Computed values

- defect chalcopyrite HgIn2Se4: HSE06@PBE computed band gap 1.3 eV [experiment: band gap 1.58 eV (experimental column of Table 2)]
- W2VN3 [P-6]: PET-OMat-S (machine-learned potential) elastic constant C44 105.3 GPa
- beta-K2Hg3Ge2S8: PET-OMat-S (machine-learned potential) formation energy -0.5 eV/atom
- ordered In0.8Ga0.2P0.8As0.2 [Cm]: PBEsol hole mass (harmonic mean over directions) 0.096 m_e
- AgInBi [Imm2]: r²SCAN+rVV10 density of states within about 0.2 eV of the Fermi level 0.414 states/eV per atom, mean Fermi velocity 9.883 10⁵ m/s
- FeCoPdNi [Pmmm], -2% uniaxial strain along [100]: EAM (force field) volume 12 Å³/atom
- ordered TiI1.5Br1.5 [Pm]: LDA magnetic moment 0.0 μB/atom
- PbO, two-dimensional (2D) nanosheet, +0.5% biaxial strain in its plane: PBEsol hole mass (harmonic mean over directions) 1.415 m_e, energy relative to the unstrained cell 0.081 meV/atom, mean in-plane stress, positive in tension 0.274 N/m
- Mn [I4/mmm], at 6 GPa: MEAM (force field) volume 12 Å³/atom [experiment: Mn (I-43m) at ambient pressure: volume 12.21 Å³/atom (298 K, diffraction)]
- C, two-dimensional (2D) nanosheet, -1% uniaxial strain in its plane, at right angles to a shortest lattice vector: PBE (remark: doubtful: the k-mesh, or the interpolation on it, may be too coarse) mean distance to the nearest neighbour 1.409 Å, shortest distance from C to its first shell of neighbours 1.409 Å, longest distance from C to its first shell of neighbours 1.423 Å, transverse strain in the plane 0.289 %
- ZrSiO4 [Cmmm]: PBEsol (remark: without LO-TO splitting) highest zone-center phonon 834 cm-1 [experiment: ZrSiO4 (zircon, tetragonal, I41/amd): highest zone-centre phonon 1008 cm⁻¹ (Raman spectroscopy)]
- ordered Sn0.2Si0.8C [P3m1], +0.8% biaxial strain in the (0001) plane: PBE computed smallest direct gap 2.241 eV
- wurtzite BeTe: PET-MAD-S 1.6 (machine-learned potential) elastic constant C44 29.93 GPa
- SnSi5N8 [R-3m]: PET-OMat-S (machine-learned potential) elastic constant C44 192.4 GPa, Poisson's ratio (Hill average) 0.180, Vickers hardness (empirical estimate) 30.99 GPa, longitudinal speed of sound in a polycrystal 10.53 km/s, transverse speed of sound in a polycrystal 6.573 km/s, elastic Debye temperature 1026 K
- NaGaSe2 [I4/mcm]: LDA electron effective mass 0.33 m_e
- Sc2YGa3N6 [Cm]: PBE lowest optical phonon at the zone centre (negative if imaginary) -187.8 cm⁻¹
- cubic perovskite CsCaF3 [Pm-3m]: r2SCAN lattice constant a 4.526 Å, density 4.120 g/cm³, mean distance to the nearest neighbour 2.450 Å [experiment: a = 4.552 Å (perovskite)]
- ZrHfO4 [P-4m2]: MACE-MPA-0 (machine-learned potential) volume 12 Å³/atom
- ordered Sn0.3Ge0.3Si0.4 [Imm2]: LDA (remark: without LO-TO splitting) highest zone-center phonon 447 cm-1
- SnReTe4 [P3m1]: LDA computed band gap 0.0 eV
- BaPdO2 [P4/mmm]: r2SCAN (remark: doubtful) density of states within about 0.4 eV of the Fermi level 0.371 states/eV per atom
- TaC [P63/mmc]: PBE density of states within about 0.2 eV of the Fermi level 0.430 states/eV per atom, mean Fermi velocity 6.234 10⁵ m/s
- AuCu3Sn4 [C2/m]: PBEsol volume 19 Å³/atom
- HfNiSi2 [Pmn21], +0.75% biaxial strain in the (001) plane: PBEsol longest distance from Ni to its first shell of neighbours 2.573 Å, strain normal to the (001) plane -0.590 %